DFT results

tetragonal MgK2SiS4 (#121) by PBEsol → static dielectric constant 7.8
rhombohedral PbTlTeBr (#160) by rSCAN → hole mass (harmonic mean over directions) 0.407 m_e
hexagonal WSi2 (#180), biaxially strained by +1% in the (10-10) plane by PBEsol (remark: without LO-TO splitting) → highest zone-center phonon frequency 412 cm-1; vs experiment: WSi2 (I4/mmm): highest zone-centre phonon = 450 cm⁻¹ (film, Raman scattering)
orthorhombic SnHgCu2Se2Te2 (#42), +1% [010] uniaxial strain by r2SCAN+SOC → density of states within about 0.2 eV of the Fermi level 0.070 states/eV per atom
trirutile Ta2MgO6 by RS-DDH → calculated band gap 4.91 eV; vs experiment: band gap = 4.28 eV (absorption edge in optical transmission)
orthorhombic Ti2HfC (#65), in the HfTi2O lattice by r2SCAN → density of states within about 0.2 eV of the Fermi level 0.750 states/eV per atom, mean Fermi velocity 3.162 10⁵ m/s
L12-ordered Pt3Co, biaxially strained by -1.5% in the (001) plane by r2SCAN+SOC (remark: doubtful: the run may have ended in a false, metastable or unconverged electronic or spin state) → density of states within about 0.2 eV of the Fermi level 1.067 states/eV per atom, largest spin moment on one atom 2.277 μB, largest orbital moment on one atom, in size 0.099 μB; vs experiment: unstrained Pt3Co (Pm-3m): ordered moment = 1.64 μB (for Co, polarized neutron diffraction)
Pb4GeSe3Te2 (R3m) by optB88-vdW (remark: doubtful: it includes the strain energy of another functional's geometry) → formation energy -0.44 eV/atom
trigonal Ga3In3Sc2N8 (#156) by r2SCAN → volume 13.7 Å³/atom
rhombohedral Ti2LaCaO6 (#155) by MS-PBEl → formation energy -3.20 eV/atom
monoclinic TiHfZnMgN4 (#10), biaxially strained by +2.4% in the (001) plane by v2-sregTM → calculated band gap 0.93 eV
tetragonal TaGeSi (#123) by vdW-DF2 → density of states within about 0.2 eV of the Fermi level 0.314 states/eV per atom
rhombohedral Sc4ZnP4S (#160) by PBEsol → volume 24.1 Å³/atom
monoclinic Sc6Si2Te3Se (#5) by r2SCAN → calculated band gap 0.00 eV
cubic SnRhTa (#216) by PBEsol → formation energy -0.47 eV/atom
monoclinic ZnPb3S3Te (#6) by SevenNet-0 (machine-learned potential) → volume 33.0 Å³/atom
tetragonal In2LuBa (#123) by HSE06 → lowest optical phonon at the zone centre (negative if imaginary) 64.27 cm⁻¹
tetragonal Si5C3Ge2 (#119) by PET-OMAD-S (machine-learned potential) → lowest optical phonon at the zone centre (negative if imaginary) 41.99 cm⁻¹
trigonal CdLiRbO2 (#156) by vdW-DF-cx → volume 15.7 Å³/atom
rhombohedral CuIrBa2 (#160) by PBEsol → volume 33.5 Å³/atom
rhombohedral SnBaS3 (#167) by MS2 (remark: doubtful: it includes the strain energy of another functional's geometry) → formation energy -1.19 eV/atom
tetragonal ordered Mg0.2Cd0.8O (#87), biaxially strained by -1% in the (100) plane by PBEsol → density of states within about 0.2 eV of the Fermi level 0.107 states/eV per atom, energy relative to the unstrained cell 1.667 meV/atom, mean in-plane stress, positive in tension -2.225 GPa
orthorhombic Al3P2As (#44), under 3 GPa pressure by GFN1-xTB (tight binding) → volume 20.6 Å³/atom
monoclinic MoCrV10 (#12) by r2SCAN → mean distance from Cr to its 8 nearest neighbours 2.564 Å, mean distance from Mo to its 8 nearest neighbours 2.575 Å